First-principles data

Formula & Symmetry & Case & Functional & Remark & Result & experiment \\
\hline
TiMoN2 & Imm2 & -0.8% biaxial strain in the (001) plane & r2SCAN+rVV10 & - & strain energy per atom 3.541 meV/atom; mean in-plane stress (negative in compression) -6.934 GPa & - \\
YScN₂ (yttrium scandium nitride) & P3m1 & - & PBE & doubtful: it includes the strain energy of another functional's geometry & formation energy from the elements -1.67 eV/atom & - \\
B2 CuSc & - & - & PBEsol & - & dimensionless electron–phonon coupling λ_el-ph 0.422; 300 K electron mean free path 4.642 nm & - \\
BaMg₄ intermetallic & I4/mmm & - & r2SCAN & - & formation energy from the elements 0.03 eV/atom & - \\
C₂HfSi & R3m & +1% strain applied along the [0001] axis & rSCAN & doubtful & directionally averaged hole effective mass (harmonic mean) 1.122 m₀ & - \\
Ti₂NbB₆ (titanium niobium boride) & R3̄m & - & PET-OMAD-S (machine-learned potential) & - & G_H 229.0 GPa; E_VRH 516.2 GPa; highest Γ-point phonon frequency of the simulation cell 881.6 cm^-1; E_mix (ref. TiB₂ and NbB₂, both P6/mmm) -15.13 meV/atom; ν (Hill average) 0.127; polycrystalline P-wave velocity 9.934 km/s & - \\
potassium lanthanum sulfide & R3̄m & at p = 1.5 GPa & PBEsol & - & volume change -3.413 % & - \\
zinc-blende ZnS & F4̄3m & - & PBEsol & - & cell volume per atom 19.3 A^3/atom & volume 20.51 Å³/atom (diffraction) \\
AgAl₃ intermetallic & R3̄m & - & PBEsol & - & elastic modulus C13 77.88 GPa; elastic modulus C33 139.1 GPa; elastic modulus C44 40.53 GPa; ν (Hill average) 0.337; polycrystalline P-wave velocity 5.373 km/s; polycrystalline shear wave velocity 2.666 km/s & - \\
Al2AsP & P-4m2 & 3 + 3 superlattice & HSE06@PBE & - & calculated electronic band gap 2.04 eV & - \\
A15 GaMo₃ & - & - & LDA & - & DOS within ~0.2 eV of E_F 0.432 states/eV per atom & - \\
SrCd₂Si₂ (strontium cadmium silicide) & P3̄m1 & - & PBEsol & - & crystal density 5.019 g/cm³; average nearest-neighbor distance ⟨d_NN⟩ 2.745 Å; a 4.458 Å; c lattice constant 7.085 Å; average distance from the Cd site to its 4 nearest neighbors 2.652 Å & - \\
KSnP & P63mc & on the lattice of KSnAs & PET-OMAD-S+D3(BJ) (machine-learned potential) & - & min. optical phonon freq. at Γ (imag. as negative) 42.89 cm^-1 & - \\
hexagonal close-packed calcium & - & relaxed from Cmcm & PBEsol & - & ρ(300 K) 8.8 μΩ·cm & Ca (Fm-3m): resistivity 3.36 μΩ cm (293 K) \\
ordered Sc₀.₅In₀.₅N & P3m1 & +3.6% biaxial strain parallel to (0001) & PBEsol on HSE06 bands with spin–orbit coupling & - & mean mobility of electrons over crystal directions at 300 K 399.2 cm2/V·s; average electron mobility in the strained plane at 300 K 379.4 cm2/V·s; electron mobility perpendicular to the strained plane at 300 K 438.7 cm2/V·s & - \\
CuAu-ordered GaP₀.₅As₀.₅ & - & -2% biaxial strain parallel to (001) & r2SCAN & - & strain energy per atom 7.775 meV/atom; mean in-plane stress (negative in compression) -2.939 GPa & - \\
BaSi & Cmcm & - & r2SCAN & doubtful & Fermi velocity averaged over the Fermi surface 2.771 10⁵ m/s & - \\
w-boron nitride & P6₃mc & - & GW (G₀W₀@PBE) & - & calculated electronic band gap 6.72 eV & BN (hexagonal, P63/mmc): band gap 5.9 eV \\
MgCuO₂ (magnesium copper oxide) & P4̄m2 & - & PBE & doubtful: a missing or small moment may come from starting with too little spin, or none & calculated electronic band gap 0.00 eV & - \\
YHg2 & P6/mmm & on the lattice of LaHg2 & PBEsol & - & DOS within ~0.2 eV of E_F 0.635 states/eV per atom; Fermi velocity averaged over the Fermi surface 6.055 10⁵ m/s & - \\
GeSiW & I4mm & - & PBEsol & - & ρ(300 K) 15.5 μΩ·cm & - \\
rubidium & Im3̄m & - & PBE & - & cell volume per atom 90.7 A^3/atom & volume 88.56 Å³/atom (90 K, diffraction) \\
CuRhO₂ (copper rhodium oxide) & C2/m & - & PBEsol & - & cell volume per atom 11.5 A^3/atom & CuRhO2 (R-3m): volume 11.71 Å³/atom (diffraction) \\
brucite (H₂MgO₂) & - & - & r2SCAN+D3(BJ) & - & cell volume per atom 7.7 A^3/atom & volume 8.15 Å³/atom (diffraction) \\